First-principles data

The (100) surface of spinel Sn3N4 in Fd-3m was studied in HSE06, as a correction to r²SCAN+rVV10 (remark: about 0.6 eV more on a face of like energy), where its E_vac − E_VBM (HSE06) equals 6.21 eV and its HSE06 electron affinity equals 4.50 eV. Experiment gives Sn3N4 (Fd-3m) an ionisation energy of 5.9 eV (film).